{"compound": "monoclinic In3Ga2Sb2As3", "space_group": "Cm, monoclinic", "method": "DFT (PBEsol)", "calculated VBM–CBM gap [eV]": 0.0}
{"compound": "rhombohedral TiTa2VC3", "space_group": "R3m, rhombohedral", "method": "PBEsol+DMFT", "calculated VBM–CBM gap [eV]": 0.0}
{"compound": "rhombohedral Pt2SSeTe2", "space_group": "R3m, rhombohedral", "method": "HISS", "calculated VBM–CBM gap [eV]": 0.0}
{"compound": "NbSbO5", "space_group": "P4/nmm", "method": "DFT (PBEsol)", "remark": "doubtful: two programs disagree under PBEsol", "calculated VBM–CBM gap [eV]": 2.0}
{"compound": "tetragonal Ti3RuCoCu", "space_group": "I4/mmm, tetragonal", "system": "+1.5% equibiaxial strain in (001), other strain components zero", "method": "DFT (PBEsol)", "calculated VBM–CBM gap [eV]": 0.0}
{"compound": "ilmenite NiTiO3", "system": "uniaxially strained by +2% along [0001]", "method": "DFT (r2SCAN)", "calculated VBM–CBM gap [eV]": 2.1}
{"compound": "tetragonal Nb2RuPt3Si4", "space_group": "P-4m2, tetragonal", "system": "at a pressure of 15 GPa", "method": "DFT (r2SCAN)", "calculated VBM–CBM gap [eV]": 0.0}
{"compound": "rhombohedral InGaMgO4", "space_group": "R3m, rhombohedral", "method": "revTPSS", "calculated VBM–CBM gap [eV]": 2.1}
{"compound": "TaMoSi2C4", "space_group": "P3m1", "method": "DFT (PBEsol)", "calculated VBM–CBM gap [eV]": 0.0}
{"compound": "orthorhombic CaSnS2", "space_group": "Imma, orthorhombic", "method": "DFT (PBEsol)", "calculated VBM–CBM gap [eV]": 0.0}
{"compound": "double perovskite Ca3WO6", "system": "+1.5% equibiaxial strain in (100), other strain components zero", "expt.": "unstrained Ca3WO6 (P21/c): band gap 3.6 eV (powder, diffuse reflectance)", "method": "hybrid DFT (HSE06)", "calculated VBM–CBM gap [eV]": 4.7}
{"compound": "rhombohedral In2GaAlP4", "space_group": "R3m, rhombohedral", "expt.": "Al0.25Ga0.25In0.5P (alloy, F-43m): band gap 2.25 eV (disordered alloy, at direct-indirect crossover composition)", "method": "HSE03", "calculated VBM–CBM gap [eV]": 1.5}